Calculated properties

Yb3Ga8 (space group Immm, no. 71)
functional: DFT-r2SCAN
magnetic moment: 0.0 μB/atom

α-MnTe
functional: r2SCAN+rVV10
volume: 24 Å³/atom
measured: volume = 25.20 Å³/atom (diffraction)

1T-RhTe2 (space group P-3m1, no. 164)
functional: DFT-r2SCAN
share of sunlight that a flat surface absorbs: 43 %
plasmonic quality −ε1/ε2 at 633 nm: 0.00
reflectance at 633 nm: 49 %
share of daylight that a film 10 nm thick passes: 24 %

K3ZnGa8 (space group I-4m2, no. 119)
functional: DFT-PBEsol
volume: 23 Å³/atom

NaSrHfSbO6 (space group F-43m, no. 216)
functional: DFT-r2SCAN
formation energy: -2.7 eV/atom

NaBiTe2 (space group R-3m, no. 166)
functional: DFT-r2SCAN
electronic permittivity: 11.96

ZnGa2GeN4 (space group P-42m, no. 111)
functional: an optimally tuned hybrid with spin-orbit coupling
calculated band gap: 2.9 eV
measured: ZnGa2GeN4 (alloy, P63mc): band gap = 3.02 eV

Li5VOF5 (space group C2/m, no. 12)
functional: r2SCAN+U
density: 3.13 g/cm³
energy above competing phases: 106 meV/atom

KLi2Sb (space group Pmmn, no. 59)
functional: r2SCAN with spin-orbit coupling
spin splitting at the valence edge in r2SCAN: 0.000 meV
Rashba coefficient of the valence edge in r2SCAN: 0.00 eV Å
spin splitting at the conduction edge in r2SCAN: 0.000 meV
Rashba coefficient of the conduction edge in r2SCAN: 0.00 eV Å
valley splitting of the valence edge in r2SCAN: 0.000 meV

GdOsH6 (space group P2/c, no. 13)
functional: DFT-r2SCAN
size of the spin polarisation at Fermi level: 0.0 %

Tl2Pd5Se4S2 (space group C2/m)
functional: DFT-r2SCAN
density: 8.08 g/cm³
energy above competing phases: 60 meV/atom
cohesive energy: 3.52 eV/atom
states at Fermi level: 0.17 per eV per atom

Ba2Rh3Pt (space group R-3m, no. 166)
functional: DFT-r2SCAN
density: 10.54 g/cm³
cohesive energy: 4.71 eV/atom
states at Fermi level: 0.782 per eV per atom

HgScSI (space group Pmmn, no. 59)
functional: r2SCAN+D4
volume: 31 Å³/atom

Ba2Sn(BO3)2 (space group C2/m)
functional: DFT-r2SCAN
volume: 15 Å³/atom

Rb4Ta3SbO12 (space group R3m)
functional: r2SCAN, for one domain at 0 K
size of the longitudinal piezoelectric coefficient d along c: 10.2 pC/N

LiPdSb (space group F-43m)
functional: isotropic Eliashberg theory in PBEsol
superconducting temperature by isotropic Eliashberg theory: 0.9 K